Computed values

crystal & symmetry & system & experiment & method & remark & result \\
\hline
full-Heusler MnFe2Ge & - & - & - & DFT (PBE) & not the ground state & lowest optical phonon at the zone centre (negative if imaginary) 222.2 cm⁻¹ \\
InCu7O4 & C2/m, no. 12 & -2% (001) biaxial strain & - & r2SCAN meta-GGA & - & lowest optical phonon at the zone centre (negative if imaginary) 32.49 cm⁻¹ \\
Bi3FeAl2O9 & P4/mmm, no. 123 & - & - & PET-OMat-S (machine-learned potential) & - & lowest optical phonon at the zone centre (negative if imaginary) -180.4 cm⁻¹ \\
ordered Ba1.5Sr1.5MnN3 & P-6, no. 174 & - & - & PET-OMat-S (machine-learned potential) & - & lowest optical phonon at the zone centre (negative if imaginary) 72.03 cm⁻¹ \\
AgPSe2 & C2/m, no. 12 & - & - & MACE-MPA-0 (machine-learned potential) & doubtful: it relaxed to a cell whose proportions differ from the given one's by over 8% & lowest optical phonon at the zone centre (negative if imaginary) 31.06 cm⁻¹ \\
1T-PtS2 & - & - & - & r²SCAN+rVV10 & - & lowest optical phonon at the zone centre (negative if imaginary) 304.5 cm⁻¹ \\
Mg5ZnO6 & Cmmm, no. 65 & -0.5% (001) biaxial strain & - & DFT (PBEsol) & - & lowest optical phonon at the zone centre (negative if imaginary) 168.1 cm⁻¹; mean electronic relative permittivity 3.491; long-wavelength refractive index (mean over directions) 1.868 \\
ScI3O9 & P63, no. 173 & - & size of the birefringence = 0.219 (at 546 nm) & DFT (PBEsol) & - & lowest optical phonon at the zone centre (negative if imaginary) 51.46 cm⁻¹; mean electronic relative permittivity 4.331; long-wavelength refractive index (mean over directions) 2.081; birefringence (extraordinary less ordinary index) -0.150 \\
wurtzite LiF & - & +2% (0001) biaxial strain & unstrained LiF (Fm-3m): electronic permittivity = 1.93 (290 K), refractive index = 1.392 (single crystal, visible) & DFT (PBEsol) & - & lowest optical phonon at the zone centre (negative if imaginary) 165.2 cm⁻¹; mean electronic relative permittivity 1.906; long-wavelength refractive index (mean over directions) 1.380; birefringence (extraordinary less ordinary index) 0.006 \\
2H-CuInO2 & P63/mmc, no. 194 & +2.4% (0001) biaxial strain & - & PET-OMAD-S+D3(BJ) (machine-learned potential) & - & lowest optical phonon at the zone centre (negative if imaginary) 25.58 cm⁻¹ \\
In2AlSb3 & I-4m2, no. 119 & +0.5% (001) biaxial strain & - & PET-OMat-S (machine-learned potential) & - & lowest optical phonon at the zone centre (negative if imaginary) 38.07 cm⁻¹ \\
BaAlSiH & P3m1 & -2.4% biaxial strain in the (0001) plane, other dimensions held & - & PET-MAD-S 1.6 (machine-learned potential) & - & lowest optical phonon at the zone centre (negative if imaginary) 147.5 cm⁻¹ \\
RuCoNiSi6 & I4mm, no. 107 & - & - & SevenNet-0 (machine-learned potential) & - & lowest optical phonon at the zone centre (negative if imaginary) 58.24 cm⁻¹ \\
Hf3SiO4 & Imm2, no. 44 & - & - & PET-OMat-S (machine-learned potential) & - & lowest optical phonon at the zone centre (negative if imaginary) -198.2 cm⁻¹ \\
ordered In0.5Al0.5BP2 & Amm2, no. 38 & - & - & PET-MAD-S 1.6+D3(BJ) (machine-learned potential) & - & lowest optical phonon at the zone centre (negative if imaginary) 68.58 cm⁻¹ \\
SnGeO4 & I-4m2 & +2.4% uniaxial strain along [001], other dimensions held & - & DFT (PBE) & - & lowest optical phonon at the zone centre (negative if imaginary) 125.8 cm⁻¹ \\
ordered Ti2Ge0.5Si0.5 & P-6m2, no. 187 & - & - & PET-OMat-S (machine-learned potential) & - & lowest optical phonon at the zone centre (negative if imaginary) 149.3 cm⁻¹ \\
t-ZrO2 & - & - & - & DFT (PBE) & - & lowest optical phonon at the zone centre (negative if imaginary) 73.17 cm⁻¹ \\
rutile GeO2 & - & pressurized to 5 GPa & - & rigid-ion Morse (force field) & - & lowest optical phonon at the zone centre (negative if imaginary) 223.5 cm⁻¹ \\
wurtzite LiI & - & - & LiI (Fm-3m): refractive index = 1.96 (at 470 nm, Eu-activated); LiI (phase not stated): electronic permittivity = 3.8 (4 K) & DFT (PBE) & - & lowest optical phonon at the zone centre (negative if imaginary) 31.42 cm⁻¹; mean electronic relative permittivity 3.158; long-wavelength refractive index (mean over directions) 1.777; birefringence (extraordinary less ordinary index) 0.008 \\
rhombohedral LaAlO3 & R-3c & at 6 GPa & LaAlO3 (perovskite, R-3c) at ambient pressure: electronic permittivity = 4.51 (single crystal, FTIR reflectivity with factorized TO-LO fit) & DFT (PBEsol) & - & lowest optical phonon at the zone centre (negative if imaginary) 28.58 cm⁻¹; mean electronic relative permittivity 4.771 \\
CdPdAl2 & Fm-3m, no. 225 & - & - & r2SCAN meta-GGA & - & lowest optical phonon at the zone centre (negative if imaginary) 62.89 cm⁻¹ \\
Hg4SeTe3 & R3m & - & - & PET-MAD-S 1.6+D3(BJ) (machine-learned potential) & - & lowest optical phonon at the zone centre (negative if imaginary) 12.22 cm⁻¹ \\
Ca3La3Sn2 & Pmmm & - & - & PET-MAD-S 1.6 (machine-learned potential) & - & lowest optical phonon at the zone centre (negative if imaginary) 36.35 cm⁻¹ \\
TiMo & Cmmm, no. 65 & applied [100]–[010] shear of +3.38% & - & PET-OMAD-S (machine-learned potential) & - & lowest optical phonon at the zone centre (negative if imaginary) 176.6 cm⁻¹ \\
ScInAlGaN4 & P2/m & - & - & DFT (PBEsol) & - & lowest optical phonon at the zone centre (negative if imaginary) 122.7 cm⁻¹ \\
InAl2P3 & Pmm2 & -3.6% biaxial strain in the (010) plane & - & DFT (PBE) & - & lowest optical phonon at the zone centre (negative if imaginary) 59.51 cm⁻¹ \\
ordered Sr0.5Ca0.5TiO3 & I-42m, no. 121 & -3.6% equibiaxial strain in (001), other strain components zero & - & r2SCAN meta-GGA & - & lowest optical phonon at the zone centre (negative if imaginary) 79.47 cm⁻¹; mean electronic relative permittivity 5.601; long-wavelength refractive index (mean over directions) 2.367; birefringence (extraordinary less ordinary index) -0.019 \\
Si & C2/m, no. 12 & +3.6% [100] uniaxial strain, lateral dimensions fixed & - & PET-MAD-S 1.6 (machine-learned potential) & - & lowest optical phonon at the zone centre (negative if imaginary) 125.7 cm⁻¹ \\
In2GaPAs2 & Imm2 & - & - & SevenNet-0 (machine-learned potential) & - & lowest optical phonon at the zone centre (negative if imaginary) 55.47 cm⁻¹ \\
ordered Ge0.125Si0.875 & Pm, no. 6 & applied [010]–[100] shear of +4.5% & - & Tersoff (force field) & - & lowest optical phonon at the zone centre (negative if imaginary) 135.4 cm⁻¹ \\
ordered GaTe0.5Se0.5 & R3m, no. 160 & -0.5% (0001) biaxial strain & - & MACE-MPA-0+D3(BJ) (machine-learned potential) & - & lowest optical phonon at the zone centre (negative if imaginary) 51.40 cm⁻¹ \\